{"formula": "Na₂TaNbO₆ (sodium tantalum niobium oxide)", "sg": "R3", "case": "uniaxial strain ε = +0.5% along [0001]", "xc": "DFT-PBE", "average strain perpendicular to the loading direction [%]": -0.117}
{"formula": "scandium orthoaluminate (ScAlO₃)", "sg": "I4/mcm", "xc": "DFT-r2SCAN", "remark": "doubtful: it includes the strain energy of another functional's geometry", "formation energy per atom [eV atom⁻¹]": -3.44}
{"formula": "Ba₂BiTaO₆ (barium bismuth tantalum oxide)", "sg": "Pmm2", "case": "under biaxial strain of +1.5% in the (001) plane", "xc": "PET-OMAD-S (machine-learned potential)", "volume per atom [Å³ per atom]": 17.4}
{"formula": "AuMnSb (gold manganese antimonide)", "sg": "I-4m2", "xc": "LDA (VWN)", "density of states within about 0.4 eV of the Fermi energy [states/eV per atom]": 0.343, "maximum atom-resolved spin moment [μ_B]": 4.051, "expt.": "AuMnSb (F-43m): ordered moment = 4.2 μB (for Mn)"}
{"formula": "LiCuSb", "sg": "P63mc", "xc": "PET-OMAD-S (machine-learned potential)", "lowest optical phonon frequency at Γ (imaginary shown as negative) [cm-1]": 64.80}
{"formula": "L10 NiFe", "sg": "P4/mmm", "case": "uniaxial strain ε = -0.8% along [001]", "xc": "DFT-PBEsol", "volume per atom [Å³ per atom]": 10.7, "expt.": "unstrained NiFe (P4/mmm): volume = 11.49 Å³/atom (diffraction)"}
{"formula": "PtPdNi₂Ge₄ (platinum palladium nickel germanide)", "sg": "Pm", "case": "under biaxial strain of -2% in the (001) plane", "xc": "DFT-r2SCAN", "elastic strain energy [meV per atom]": 9.375, "mean in-plane normal stress in the tension-positive convention [GPa]": -4.871}
{"formula": "ScInN₂ (scandium indium nitride)", "sg": "P4/mmm", "case": "uniaxial [110] strain of +1%, laterally clamped", "xc": "LAK", "calculated band gap [eV]": 1.15}
{"formula": "ZrTi2N3", "sg": "P-3m1", "case": "+3% biaxial strain in the (10-10) plane", "xc": "DFT-PBE", "density of states within about 0.2 eV of the Fermi energy [states/eV per atom]": 0.397}
{"formula": "NaHMn₂O₅", "sg": "Cm", "xc": "DFT-PBE", "remark": "not the ground state", "volume per atom [Å³ per atom]": 11.6}
{"formula": "CuCdZn₄O₆ (copper cadmium zinc oxide)", "sg": "R3", "xc": "DFT (LDA)", "magnetic moment [μ_B/atom]": 0.08}
{"formula": "strontium acetylide-II", "case": "uniaxial strain ε = -3% along [001]", "xc": "DFT-PBE", "static εr": 9.4}